First-principles data

Within HSE06, SnCaS2 (space group No. 129) is found to have a length of lattice vector a of 4.074 Å, a c lattice constant of 11.62 Å, a D_calc of 3.836 g/cc, a mean NN distance of 2.817 Å and a shortest interatomic distance d_min of 2.786 Å. Ru_Ni (site 1 of 3) in Ni3Pt5Si8 (space group No. 6) (1 out of 6) was studied in r²SCAN, where its length of lattice vector a equals 5.428 Å, its b-axis lattice constant equals 3.507 Å, its c lattice constant equals 11.78 Å, its mean dopant–neighbour distance over the 10 closest atoms equals 2.587 Å and its relative change in mean atomic volume equals 0.839 %. Within r²SCAN, Al substituting for Co in Sc2RuCo (space group Fm-3m) (1 in 8) is found to have a length of lattice vector a of 6.331 Å, a mean dopant–neighbour distance over the 8 closest atoms of 2.829 Å and a relative change in mean atomic volume of 1.576 %. Bi_Pb (next to 1 Se and 5 Te) in Pb4SeTe3 (space group No. 2) (1 out of 16) was studied in r²SCAN, where its length of lattice vector a equals 4.512 Å, its b-axis lattice constant equals 7.943 Å, its c lattice constant equals 7.915 Å, its mean dopant–neighbour distance over the 6 closest atoms equals 3.159 Å and its relative change in mean atomic volume equals -0.084 %. Within PBEsol, TiCrGa6 (space group P4/mmm) is found to have a length of lattice vector a of 3.744 Å, a c lattice constant of 8.450 Å, a D_calc of 7.265 g/cc, a mean NN distance of 2.647 Å and an average bond length from Ga to its 12 closest atoms of 2.764 Å. Within r²SCAN, Pb_Ag (site 1 of 3) in SnAg4Sr2Ge3 (space group No. 21) (1 out of 12) is found to have a length of lattice vector a of 6.299 Å, a b-axis lattice constant of 6.341 Å, a c lattice constant of 11.53 Å, a mean dopant–neighbour distance over the 4 closest atoms of 2.819 Å and a relative change in mean atomic volume of 2.034 %. Within r²SCAN, Ir substituting for Ru (next to 7 Al and 1 Mo) in MoRu6Al5 (space group Immm) (1 in 12) is found to have a length of lattice vector a of 4.251 Å, a b-axis lattice constant of 6.004 Å, a c lattice constant of 12.73 Å, a mean dopant–neighbour distance over the 8 closest atoms of 2.620 Å and a relative change in mean atomic volume of 0.083 %. Sb_Si in Zr5Si3N (space group No. 193) (1 out of 12) was studied in r²SCAN, where its length of lattice vector a equals 7.966 Å, its c lattice constant equals 5.619 Å, its mean dopant–neighbour distance over the 13 closest atoms equals 3.075 Å and its relative change in mean atomic volume equals 1.247 %. Within PBEsol, GeSi7 (space group R-3m) (under +0.8% of biaxial strain in the (0001) plane ({111} on the underlying cubic axes)) is found to have a length of lattice vector a of 4.953 Å and a c lattice constant of 24.78 Å. Ag substituting for Rh in RhCu2 (space group P-3m1) (1 in 9) was studied in r²SCAN, where its length of lattice vector a equals 2.628 Å, its c lattice constant equals 6.282 Å, its mean dopant–neighbour distance over the 12 closest atoms equals 2.653 Å and its relative change in mean atomic volume equals 0.942 %. Within r²SCAN, Cd_B in Mg3BN3 (space group No. 123) (1 out of 4) is found to have a length of lattice vector a of 3.066 Å, a c lattice constant of 8.318 Å, a mean dopant–neighbour distance over the 2 closest atoms of 1.960 Å and a relative change in mean atomic volume of 4.739 %. As_Cu in wurtzite-stannite Cu2MgSiS4 (1 out of 8) was studied in HSE06, where its length of lattice vector a equals 7.495 Å, its b-axis lattice constant equals 6.583 Å, its c lattice constant equals 6.329 Å, its mean dopant–neighbour distance over the 4 closest atoms equals 2.560 Å and its relative change in mean atomic volume equals 2.861 %. Ag_Cu in NiCu2AsS4 (space group No. 121) (1 out of 8) was studied in r²SCAN, where its length of lattice vector a equals 5.267 Å, its c lattice constant equals 10.46 Å, its mean dopant–neighbour distance over the 4 closest atoms equals 2.471 Å and its relative change in mean atomic volume equals 1.978 %. Within r²SCAN, NiO (space group Fm-3m) (remark: not the ground state) is found to have a length of lattice vector a of 4.189 Å. In the lab, NiO (Fm-3m) shows a = 4.177 Å (undoped). Within r²SCAN, TiZrHf4N6 (space group No. 143) is found to have a length of lattice vector a of 5.405 Å and a c lattice constant of 5.396 Å. Within r²SCAN, Sb_Bi in BiNbTi6 (space group No. 38) (1 out of 4) is found to have a length of lattice vector a of 4.538 Å, a b-axis lattice constant of 6.695 Å, a c lattice constant of 9.456 Å, a mean dopant–neighbour distance over the 14 closest atoms of 3.080 Å and a relative change in mean atomic volume of -0.689 %. Cd_In in InNbMg2 (space group No. 123) (1 out of 8) was studied in r²SCAN, where its length of lattice vector a equals 4.235 Å, its c lattice constant equals 4.361 Å, its mean dopant–neighbour distance over the 12 closest atoms equals 3.015 Å and its relative change in mean atomic volume equals -0.162 %. Ga_Sn in SnNi2Nb (space group No. 225) (1 out of 8) was studied in r²SCAN, where its length of lattice vector a equals 6.125 Å, its mean dopant–neighbour distance over the 8 closest atoms equals 2.475 Å and its relative change in mean atomic volume equals -1.145 %. Within r²SCAN, CuPtScMg (space group No. 216) is found to have a length of lattice vector a of 6.391 Å. Within r²SCAN, Al4GaIr5 (space group No. 123) is found to have a length of lattice vector a of 3.003 Å and a c lattice constant of 14.96 Å. PtHfGe (space group No. 189) was studied in r²SCAN, where its length of lattice vector a equals 6.720 Å, its c lattice constant equals 3.878 Å, its D_calc equals 14.66 g/cc, its mean NN distance equals 2.608 Å and its average bond length from Pt to its 12 closest atoms equals 2.891 Å. Zn_Au (next to 2 Br) in Au4FBr3 (space group No. 35) (1 out of 16) was studied in r2SCAN+D3(BJ), where its length of lattice vector a equals 5.771 Å, its b-axis lattice constant equals 5.895 Å, its c lattice constant equals 11.44 Å, its mean dopant–neighbour distance over the 2 closest atoms equals 2.676 Å and its relative change in mean atomic volume equals -0.694 %. Within r²SCAN, Ge substituting for C (site 2 of 3) in NbSi4C5 (space group I-4m2) (1 in 25) is found to have a length of lattice vector a of 3.161 Å, a c lattice constant of 22.96 Å, a mean dopant–neighbour distance over the 4 closest atoms of 2.202 Å and a relative change in mean atomic volume of 3.111 %. Within HSE06, YCaO2Cl (space group No. 12) is found to have a length of lattice vector a of 12.12 Å, a b-axis lattice constant of 3.979 Å, a c lattice constant of 7.951 Å, a D_calc of 3.437 g/cc, a mean NN distance of 2.327 Å and an angle β between the conventional lattice vectors a and c of 98.17 °. Within HSE06, orthorhombic perovskite SnSrO3 (space group No. 62) is found to have a length of lattice vector a of 5.724 Å, a b-axis lattice constant of 8.073 Å, a c lattice constant of 5.706 Å, a D_calc of 6.406 g/cc, a mean NN distance of 2.148 Å and a shortest interatomic distance d_min of 2.057 Å. In the lab, SnSrO3 (Pnma) shows a = 5.697, b = 8.052, c = 5.699 Å (diffraction, on the paper's own axes) and a density of 6.434 g/cm³ (perovskite, from unit-cell volume). Within r²SCAN, Sb substituting for Bi in Na2AuBi (space group Cmcm) (1 in 8) is found to have a length of lattice vector a of 9.391 Å, a b-axis lattice constant of 7.651 Å, a c lattice constant of 5.904 Å, a mean dopant–neighbour distance over the 2 closest atoms of 2.677 Å and a relative change in mean atomic volume of -0.487 %. NbHfO4 (space group No. 113) was studied in r²SCAN, where its length of lattice vector a equals 4.810 Å and its c lattice constant equals 6.304 Å. Within r²SCAN, Pd_Ag in Al4Ag (space group No. 139) (1 out of 5) is found to have a length of lattice vector a of 2.852 Å, a c lattice constant of 19.58 Å, a mean dopant–neighbour distance over the 12 closest atoms of 2.791 Å and a relative change in mean atomic volume of -1.379 %. Within r²SCAN, Se_Te (next to 3 Pb and 3 Sn) in SnPb3Te4 (space group No. 166) (1 out of 16) (remark: doubtful: the cells may differ in a second way, such as a distortion that only some of them made, so their differences needn't come from the stated change) is found to have a length of lattice vector a of 4.573 Å, a c lattice constant of 45.29 Å and a relative change in mean atomic volume of -0.312 %. Within r²SCAN, Pd substituting for Cu in AgCu2PS4 (space group Pmn21) (6.25% Pd) is found to have a length of lattice vector a of 7.632 Å, a b-axis lattice constant of 6.290 Å, a c lattice constant of 6.178 Å, a mean dopant–neighbour distance over the 4 closest atoms of 2.466 Å and a relative change in mean atomic volume of 0.368 %. La6In2N (space group Fm-3m) was studied in r²SCAN, where its length of lattice vector a equals 10.30 Å. Ni substituting for Pt in IrPtGe (space group F-43m) (1 in 8) was studied in r²SCAN, where its length of lattice vector a equals 5.749 Å, its mean dopant–neighbour distance over the 4 closest atoms equals 2.437 Å and its relative change in mean atomic volume equals -1.030 %.